Computed values

Formula, Space group, Theory, Volume [Å³ per atom], measured
defect chalcopyrite HgGa₂Se₄, -, HSE06+D3, 24.7, -
vacancy-ordered double perovskite Cs₂TeBr₆, -, r2SCAN, 37.6, volume = 35.71 Å³/atom (diffraction)
ZnSnSb₂, No. 122, HSE06+D3, 30.1, -
double perovskite Ba₂CoWO₆, -, r2SCANh, 13.3, volume = 13.30 Å³/atom (diffraction)
Pb₃BiV₃O₁₂, No. 9, BEEF-vdW, 17.8, -
Ba₆Al₄(B₆O₁₃)(B₆O₁₄)(BO₃)₂, No. 2, rVV10, 12.7, "volume = 12.44 Å³/atom (290 K, diffraction)"
YCu₂, No. 74, r2SCAN, 17.6, volume = 18.07 Å³/atom (diffraction)
α-CaF₂, -, vdW-DF3-opt2, 13.4, "volume = 13.59 Å³/atom (298 K, diffraction)"